DFT results

Task: estimate the r2SCAN+D3(BJ) result for HfPtS2Se2 (P3m1).
Answer: a 3.648 Å, unit cell dimension c 11.40 Å, density ρ 7.531 g/cm^3 and average nearest-neighbor distance 2.507 Å

Q: What does PBEsol give for MgZnSe2 (R3m) (at 6 GPa)?
A: The a is 3.960 Å, the unit cell dimension c is 19.58 Å, the density ρ is 4.638 g/cm^3, the average nearest-neighbor distance is 2.406 Å, the shortest Se nearest-neighbour distance is 2.379 Å and the longest Se–X distance (X = first-shell neighbor) is 2.492 Å.

Task: estimate the PBE result for AlGaNAs (P3m1).
Answer: a 3.619 Å, unit cell dimension c 6.035 Å, density ρ 4.503 g/cm^3 and average nearest-neighbor distance 2.077 Å

Q: What does PBE+D3(BJ) give for Al4TeSeS2 (P3m1) (+2% uniaxial strain along [11-20])?
A: The a is 3.732 Å, the unit cell dimension c is 16.07 Å, the density ρ is 3.205 g/cm^3, the average nearest-neighbor distance is 2.438 Å, the shortest S nearest-neighbour distance is 2.362 Å and the longest S–X distance (X = first-shell neighbor) is 2.381 Å.

Q: What does PBE give for TaAlPb2O6 (P4/mmm) (+1% biaxial strain in the (001) plane)?
A: The a is 4.026 Å, the unit cell dimension c is 7.843 Å, the density ρ is 9.381 g/cm^3, the average nearest-neighbor distance is 2.110 Å, the shortest Pb nearest-neighbour distance is 2.633 Å and the longest Pb–X distance (X = first-shell neighbor) is 3.001 Å.

Q: What does PBE give for a sheet of BiSbTe3?
A: The a is 4.370 Å, the unit-cell parameter b is 7.583 Å, the average nearest-neighbor distance is 3.065 Å and the thickness between the outermost atoms is 7.530 Å.

Q: What does PBE give for AlGa3InSb5 (Imm2) (+1.2% biaxial strain in the (001) plane)?
A: The a is 4.522 Å, the unit-cell parameter b is 4.524 Å, the unit cell dimension c is 31.02 Å, the density ρ is 5.023 g/cm^3, the average nearest-neighbor distance is 2.729 Å and the shortest In nearest-neighbour distance is 2.841 Å.

Task: estimate the PBEsol result for LuCsS2 (P6_3/mmc) (+3% biaxial strain in the (0001) plane).
Answer: a 4.072 Å, unit cell dimension c 15.53 Å, density ρ 5.540 g/cm^3, average nearest-neighbor distance 2.904 Å, shortest Cs nearest-neighbour distance 3.430 Å and longest Cs–X distance (X = first-shell neighbor) 3.430 Å
As measured, unstrained LuCsS2 (P63/mmc) has a = 3.98 Å.

Task: estimate the PBE result for TiHfN2 (P4/mmm).
Answer: a 3.125 Å, unit cell dimension c 4.409 Å, density ρ 9.812 g/cm^3 and average nearest-neighbor distance 2.204 Å

Q: What does PBE+D3(BJ) give for W2S3Se (R3m)?
A: The a is 3.188 Å, the unit cell dimension c is 36.69 Å, the density ρ is 8.375 g/cm^3 and the average nearest-neighbor distance is 2.430 Å.

Task: estimate the PBEsol result for layered perovskite Sr2MoO4 (I4/mmm).
Answer: a 3.879 Å, unit cell dimension c 12.85 Å, density ρ 5.759 g/cm^3, average nearest-neighbor distance 2.119 Å, shortest O nearest-neighbour distance 1.939 Å and longest O–X distance (X = first-shell neighbor) 2.100 Å
Experimentally, it has a = 3.917, c = 12.859 Å (K2NiF4 type, tetragonal, powder X-ray diffraction).

Q: What does PBEsol give for SiGe (R-3m)?
A: The a is 3.921 Å, the unit cell dimension c is 19.21 Å, the density ρ is 3.922 g/cm^3 and the average nearest-neighbor distance is 2.392 Å.

Q: What does r2SCAN give for dhcp Al (P63/mmc)?
A: The a is 2.826 Å, the unit cell dimension c is 9.205 Å, the density ρ is 2.815 g/cm^3, the average nearest-neighbor distance is 2.821 Å, the shortest Al nearest-neighbour distance is 2.821 Å and the longest Al–X distance (X = first-shell neighbor) is 2.826 Å.
In the lab, Al (Fm-3m) shows a density of 2.7 g/cm³ (cast).

Task: estimate the PBEsol result for CdHgZnS3 (P3m1).
Answer: a 4.006 Å, unit cell dimension c 9.947 Å, density ρ 5.699 g/cm^3, average nearest-neighbor distance 2.424 Å, shortest Cd nearest-neighbour distance 2.494 Å and longest Cd–X distance (X = first-shell neighbor) 2.497 Å

Q: What does PBEsol give for PdHf4Ge8 (Pmm2) (at 5 GPa)?
A: The a is 3.751 Å, the unit-cell parameter b is 3.733 Å, the unit cell dimension c is 15.63 Å, the density ρ is 10.63 g/cm^3, the average nearest-neighbor distance is 2.583 Å and the average distance from the Hf site to its first coordination shell is 2.936 Å.

Q: What does PBE+U give for VSr2BaO5 (I4/mcm)?
A: The a is 7.111 Å and the unit cell dimension c is 11.54 Å.

Q: What does PBE+U give for Ir2GdErGe4 (Immm)?
A: The a is 4.273 Å, the unit-cell parameter b is 8.945 Å and the unit cell dimension c is 16.19 Å.

Q: What does r2SCAN give for Au2CuSn3 (C2/m) (-3.6% biaxial strain in the (100) plane)?
A: The a is 13.60 Å, the unit-cell parameter b is 4.153 Å, the unit cell dimension c is 8.831 Å, the density ρ is 10.84 g/cm^3, the average nearest-neighbor distance is 2.662 Å and the shortest Au nearest-neighbour distance is 2.631 Å.

Task: estimate the PBE result for Sn2GeSi (R3m).
Answer: a 4.310 Å, unit cell dimension c 21.63 Å, density ρ 4.842 g/cm^3, average nearest-neighbor distance 2.616 Å, shortest Ge nearest-neighbour distance 2.582 Å and longest Ge–X distance (X = first-shell neighbor) 2.685 Å

Q: What does PBE give for BeCd2HgTe4 (Pm) (+1.5% biaxial strain in the (010) plane)?
A: The a is 6.525 Å, the unit-cell parameter b is 4.431 Å, the unit cell dimension c is 9.157 Å, the density ρ is 5.926 g/cm^3, the average nearest-neighbor distance is 2.681 Å and the shortest Hg nearest-neighbour distance is 2.870 Å.

Task: estimate the PBEsol result for Ta2ScLaO8 (Cm).
Answer: a 14.95 Å, unit-cell parameter b 3.889 Å, unit cell dimension c 5.494 Å, density ρ 7.022 g/cm^3, average nearest-neighbor distance 1.976 Å and lattice angle β of the conventional cell 94.10 deg

Task: estimate the PBEsol result for VPtGeSi (Pm) (-3% biaxial strain in the (001) plane).
Answer: a 5.542 Å, unit-cell parameter b 3.163 Å, unit cell dimension c 6.598 Å, density ρ 9.957 g/cm^3, average nearest-neighbor distance 2.444 Å and shortest Pt nearest-neighbour distance 2.354 Å

Q: What does PBE give for Mn5SrAs3 (Cmcm)?
A: The a is 3.768 Å, the unit-cell parameter b is 12.61 Å and the unit cell dimension c is 12.18 Å.

Task: estimate the PBEsol result for a free-standing 2D crystal of Mo4SSeTe6.
Answer: a 3.357 Å, unit-cell parameter b 6.181 Å, average nearest-neighbor distance 2.610 Å, thickness between the outermost atoms 10.55 Å, shortest Te nearest-neighbour distance 2.677 Å and longest Te–X distance (X = first-shell neighbor) 2.805 Å